r²SCAN+rVV10 gives C10H10I2N2Pd [C2/m, #12] a volume of 12.7 Å³/atom. As measured, it has a volume of 13.68 Å³/atom (293 K, diffraction).
DFT-r2SCAN gives CuRuMoW [Pmm2, #25] a volume of 14.2 Å³/atom.
mBEEF gives ordered Sn0.5Ge0.5Te [R-3m, #166] a volume of 28.7 Å³/atom.
rMS-RPBEl predicts that Au2Nb [P6/mmm, #191] (+3% biaxial strain in the (0001) plane) has a volume of 17.8 Å³/atom. When unstrained Au2Nb (P6/mmm) is measured, the volume is 16.89 Å³/atom (diffraction).
PET-OMAD-S (machine-learned potential) predicts that ordered Sn0.5Si0.375Ge0.125 [P3m1, #156] (-0.75% biaxial strain in the (0001) plane) has a volume of 26.9 Å³/atom.
AM05+U predicts that ordered Sr0.75Ca0.25O [Pm-3m, #221] has a volume of 16.3 Å³/atom.
WC gives B-Ta2O5 [C2/c] (+0.75% uniaxial strain along [100]) a volume of 11.9 Å³/atom. In experiments on unstrained Ta2O5 (Pmmm), the volume is 12.73 Å³/atom (diffraction).
PET-OMat-S (machine-learned potential) predicts that ScCuPb [P63mc] has a volume of 20.3 Å³/atom.
DFT-r2SCAN predicts that Al3Cu3Ni3NbTi2 [Imm2, #44] (at 10 GPa) has a volume of 12.4 Å³/atom.
DFT-r2SCAN predicts that SnCdAg2Se2Te2 [Ama2, #40] has a volume of 31.2 Å³/atom.
DFT-r2SCAN predicts that NbGaBa2O6 [P4/mmm, #123] has a volume of 13.3 Å³/atom.
DFT-r2SCAN predicts that Hf2SnSiO8 [P2/m] has a volume of 11.2 Å³/atom.
DFT-r2SCAN predicts that CoIrSr2Si2 [P-4m2, #115] has a volume of 24.0 Å³/atom.
DFT-PBEsol gives ordered Sn0.25Ge0.125Si0.625 [P1, #1] a volume of 23.7 Å³/atom.
PET-OMat-S (machine-learned potential) gives CuAl3As2Te2 [P-4m2] a volume of 25.7 Å³/atom.
DFT-r2SCAN predicts that ordered TiTa0.5Nb0.5Co2Al2 [Cm, #8] (-1.5% biaxial strain in the (001) plane) has a volume of 13.6 Å³/atom.
TPSS gives AuNi [Pm-3m, #221] a volume of 13.9 Å³/atom.
DFT-PBEsol predicts that Ga2W3Nb3 [R32, #155] (+1.5% biaxial strain in the (11-20) plane) has a volume of 16.2 Å³/atom.
DFT-PBEsol predicts that La2Si2O7 [Fd-3m, #227] has a volume of 11.3 Å³/atom. Measurements on La2Si2O7 (P-1) find a volume of 13.17 Å³/atom (diffraction).
DFT-r2SCAN predicts that Rh3AgCu2Al2 [Pmmm] (+1.6% uniaxial strain along [010]) has a volume of 13.5 Å³/atom.
SevenNet-l3i5 (machine-learned potential) predicts that InCuRbF6 [P312, #149] has a volume of 18.3 Å³/atom.
PET-OMat-S (machine-learned potential) gives Ti3PbO7 [P2_1/m, #11] (+3% uniaxial strain along [010]) a volume of 12.7 Å³/atom.
DFT-HSE06 predicts that GaAl2Ir3Sr3Ba3 [Cm, #8] (+1.6% uniaxial strain along [010]) has a volume of 35.3 Å³/atom.
DFT-PBEsol predicts that Sn3Ta5 [I4/mcm, #140] has a volume of 18.8 Å³/atom.
r²SCAN+D3(BJ) gives C12H12N2Te2 [P-1, #2] (+3% uniaxial strain along [001]) a volume of 11.4 Å³/atom. Experimentally, unstrained C12H12N2Te2 (P-1) has a volume of 11.63 Å³/atom (93 K, diffraction).
SevenNet-0 (machine-learned potential) gives NiRh5 [Cmmm, #65] a volume of 13.8 Å³/atom.
DFT (LDA) gives CClF3 [Cmc2_1, #36] (at 3 GPa) a volume of 12.2 Å³/atom.
PET-OMAD-S (machine-learned potential) gives GaTi6Si [P-6m2, #187] a volume of 15.4 Å³/atom.
DFT-HSE06 predicts that In4P3Bi [I-42m, #121] has a volume of 28.3 Å³/atom.
HSE06+D3 gives Bi3InS6 [R3m] (at 1 GPa) a volume of 24.6 Å³/atom.
DFT-r2SCAN gives SnNa2Cl4I2 [I4/mmm, #139] a volume of 31.2 Å³/atom.
DFT-r2SCAN predicts that CuSi [Immm, #71] has a volume of 13.8 Å³/atom.